formula; symmetry; case; method; remark; result; experiment
YPb2SbO6; C2/m, #12; -; vdW-DF2; without LO-TO splitting; highest Γ-point phonon frequency 654 cm^-1; -
CsRb3K2As2; P3m1, #156; +1% [0001] uniaxial strain; HSE06; -; theoretical min. direct gap 0.646 eV; -
AgHgPO4; Pc, #7; -; DD-RSH-CAM; -; theoretical E_g 4.37 eV; -
Cu2O; Fm-3m, #225; -; r2SCAN+rVV10; -; "DOS near E_F (about ±0.2 eV) 1.328 states/eV per atom; ⟨v_F⟩ 1.096 10⁵ m/s"; -
Ca2SiSe2S2; Cc; -; r2SCANh; doubtful: it includes the strain energy of another functional's geometry; mixing enthalpy with respect to Ama2 Ca2SiS4 and Ama2 Ca2SiSe4 -8.255 meV/atom; -
BeZn2STe2; P63mc; +1.5% biaxial strain in the (11-20) plane; HSE06; -; perpendicular strain ε_⊥ along the (11-20) normal -0.935 %; -
Na2TiCrSe4; P2/m, #10; -; r2SCAN+rVV10; doubtful: the cells may be in different spin or electronic states, so their differences needn't come from the stated change; DOS near E_F (about ±0.2 eV) 0.290 states/eV per atom; -
BaCdO2; Pnma, #62; -; MACE-MPA-0 (machine-learned potential); -; formation enthalpy -1.93 eV/atom; -
NaYRuH6; F-43m, #216; ε_biax = -1.6% in the (111) plane; r2SCAN; -; volume 9.3 Å3/atom; -
YMg3Pt4Sb4; P-43m; -; LDA; doubtful; "DOS near E_F (about ±0.4 eV) 0.351 states/eV per atom; mixing enthalpy with respect to F-43m MgPtSb and F-43m YPtSb 21.18 meV/atom"; -
1T-PdSe2; -; external pressure of 20 GPa; r2SCAN-L; -; theoretical E_g 0.00 eV; PdSe2 (layered pentagonal, Pbca) at ambient pressure: band gap 0.5 eV (optical transmission and reflection)
PdNiSn; P4/nmm, #129; -; LDA; -; DOS near E_F (about ±0.2 eV) 0.267 states/eV per atom; -
WC-type NbN; -; applied [11-20]–[0001] shear of +3.6%; MACE-MPA-0 (machine-learned potential); -; "strain energy per atom 6.089 meV/atom; shear stress 4.915 GPa"; -
Nb3IrNi2; P4/mmm, #123; -; HSE06; -; formation enthalpy -0.25 eV/atom; -
TeO2; Fdd2; +3% biaxial strain in the (001) plane, other dimensions held; r2SCAN; -; "lowest q = 0 optical phonon frequency ν_opt (minus sign if imaginary) 120.8 cm^-1; one-third of the trace of the high-frequency dielectric tensor 4.326; polarization-averaged long-wavelength refractive index 2.080"; "unstrained TeO2 (alpha, tetragonal paratellurite, P41212): electronic permittivity 5.38 (single crystal, along c, 300 K, FT-IR reflectance); unstrained TeO2 (phase not stated): refractive index 2.26 (at 633 nm, circularly polarised light)"
KZnSb; F-43m; -; mTASK; doubtful: the gap is so narrow that the bands may be inverted; orientationally averaged effective hole mass (harmonic average) 0.044 m₀; -